Computed values

With PBE, we obtain for Zn2Hg3CdS6 (P3m1) a Voigt–Reuss–Hill shear modulus of 18.84 GPa, an aggregate Young's modulus Y (VRH) of 50.75 GPa, an elastic stiffness c11 of 77.32 GPa, an elastic stiffness c12 of 43.95 GPa and an elastic stiffness c13 of 38.76 GPa.

Experimentally, GaP0.5As0.5 (alloy, F-43m) has a smallest direct gap of 2.04 eV (polycrystal, 1e+17 carriers per cm³, 300 K, electroreflectance). With PBE0@PBE, we obtain for CuPt-ordered GaP0.5As0.5 (R3m) ((0001)-plane biaxial strain: +2%, cell clamped out of plane) a theoretical minimum direct band gap of 2.082 eV.

Calculations on NiCo3Ir2 (C2/m) (under uniaxial strain of +2.4% in the [001] direction) with PBEsol yield a lattice parameter along the a axis of 10.85 Å, a unit-cell edge length b of 2.592 Å, a c lattice constant of 5.225 Å, a theoretical density of 14.38 g/cc, an average distance from each atom to its closest neighbor of 2.514 Å and a shortest Ir–neighbor distance in the first coordination shell of 2.524 Å.

Calculations on NbW2Mo2 (Fmmm) (-1% biaxial strain in the (100) plane) with PET-MAD-S 1.6 (machine-learned potential) yield an average volume per atom of 16.1 A^3/atom.

Experiment gives NaBr (Fm-3m) a volume of 26.65 Å³/atom (305 K, diffraction). Calculations on rock-salt sodium bromide with MACE-MPA-0+D3(BJ) (machine-learned potential) yield an average volume per atom of 25.8 A^3/atom.

Calculations on ordered Hf0.5Zr0.5Se2 (I-4m2) with rev-vdW-DF2 (remark: without LO-TO splitting) yield a highest optical phonon frequency at Γ of 204 cm⁻¹.

Experiment gives CdS (P63mc) a shear modulus of 15 GPa, a Young's modulus of 41 GPa (polycrystal, 298 K) and a Poisson's ratio of 0.364 (isotropic average of measured elastic constants). With LDA, we obtain for rock-salt cadmium sulfide a Voigt–Reuss–Hill shear modulus of 39.70 GPa, an aggregate Young's modulus Y (VRH) of 104.2 GPa, an elastic stiffness c11 of 156.7 GPa, an elastic stiffness c12 of 60.30 GPa, an elastic stiffness c44 of 34.86 GPa and a ν (Hill average) of 0.312.

Calculations on Al5InSb6 (C222) (under uniaxial strain of +2.4% in the [100] direction) with HSE06@PBE yield a theoretical minimum direct band gap of 1.643 eV.

With MACE-MPA-0+D3(BJ) (machine-learned potential), we obtain for BaSrZr2O6 (P4/mmm) a ΔE relative to Amm2 of 0.55 meV atom⁻¹.

With r2SCAN, we obtain for hexagonal SnPt (under uniaxial strain of -0.5% in the [0001] direction) a DOS within ~0.2 eV of EF of 0.349 states/eV per atom, a mean Fermi speed of 10.55 10⁵ m/s, a strain energy Es of 0.476 meV atom⁻¹ and a stress along the uniaxial loading direction (positive for tension) of -1.323 GPa.

Calculations on hexagonal Ni2In (P63/mmc) (at 1.5 GPa) with r2SCAN yield a volumetric change of -0.935 %.

Calculations on Nb2LiKO6 (R3m) ((0001) biaxial strain, ε = -0.8%) with PBE yield an average volume per atom of 16.9 A^3/atom.

Calculations on AlOs2Mo (Fm-3m) with LDA yield a bulk modulus B0 of 314 GPa.

With HSE06@PBE, we obtain for ordered W0.5Mo0.5Te2 (P-3m1) (under uniaxial strain of -1% in the [0001] direction) a theoretical minimum direct band gap of 1.435 eV.

As measured, unstrained CuAlO2 (R-3m) has an electronic permittivity of 3.6 (single crystal, along c, refractive index from interference fringes). With PBEsol, we obtain for 3R-copper aluminum oxide ((0001) biaxial strain, ε = -1.6%) a frequency of the lowest Γ-point optical mode (negative values denote imaginary frequencies) of 149.9 cm⁻¹, an average electronic part of the relative permittivity of 5.767, a long-wavelength refractive index n∞ averaged over polarisation directions of 2.401 and a double refraction (ne − no) of -0.361.

Calculations on Co2Ti2Ba2As4O (I4/mmm) ((001) biaxial strain, ε = +2.4%) with CHGNet 0.3.0 (machine-learned potential) yield a strain energy Es of 4.963 meV atom⁻¹ and a direction-averaged in-plane stress σip (positive for tension) of 1.619 GPa.